[PET-OMat-S (machine-learned potential)] Cr2F5 (dichromium pentafluoride) (space group C2/c), -0.75% axial strain in the [010] direction: average volume per atom = 13.6 Å3/atom; vs experiment: unstrained Cr2F5 (C2/c): volume 12.85 Å³/atom (diffraction)
[PBE+D3(BJ)] AsTaCl8 (space group P2) (remark: without LO-TO splitting): ω_max(Γ) = 391 cm⁻¹
[GFN1-xTB (tight binding)] ordered InP0.25As0.75 (space group Amm2): average volume per atom = 27.7 Å3/atom
[rev-vdW-DF2] GeSb2Te4 (space group R3m), -3% uniaxial strain along [1-100]: average volume per atom = 30.9 Å3/atom
[PBE] ordered Cd0.25Hg0.75S (space group P3m1): average volume per atom = 26.8 Å3/atom
[PBE] BaMgTi2O6 (space group Pmm2): average volume per atom = 14.1 Å3/atom
[PET-OMat-S (machine-learned potential)] Pd2Ni2GeSi3 (space group Pm): bulk modulus B_0 = 143 GPa
[GW (G0W0@PBE)] wurtzite aluminium antimonide (space group P6_3mc), -2.25% axial strain in the [0001] direction: calculated energy band gap = 1.32 eV; vs experiment: unstrained AlSb (F-43m): band gap 1.68 eV (27 K)
[PBEsol+D3(BJ)] Cs2HgCl4 (space group P21), -1.6% biaxial strain in the (010) plane (remark: doubtful: it relaxed to a cell whose proportions differ from the given one's by over 8%): average volume per atom = 30.7 Å3/atom; vs experiment: unstrained Cs2HgCl4 (Pnma): volume 35.14 Å³/atom (diffraction)
[SevenNet-0 (machine-learned potential)] TiCO4 (space group Cmmm): lowest optical phonon frequency at Γ (imaginary shown as negative) = -1072 cm⁻¹
[PBEsol] Ba2TiZrO6 (space group Fm-3m): bulk modulus B_0 = 171 GPa
[PET-OMAD-S (machine-learned potential)] La2Sc3N5 (space group Immm): Hill shear modulus = 83.19 GPa, VRH Young's modulus = 208.9 GPa
[r²SCAN] Cs3Cr2F9 (space group P6_3/mmc): total magnetic moment per atom = 0.00 μ_B/atom
[MACE-MPA-0 (machine-learned potential)] CdMn2ZnTe4 (space group Cm), -2% isotropic strain within the (001) plane: strain energy = 3.890 meV/atom, mean biaxial stress (tension positive) = -0.945 GPa
[PBE] TaSbO5 (space group I4mm): electron effective mass = 0.92 mₑ
[PET-OMAD-S (machine-learned potential)] HfNb3Si4 (space group Pmmn): formation energy = -0.45 eV atom⁻¹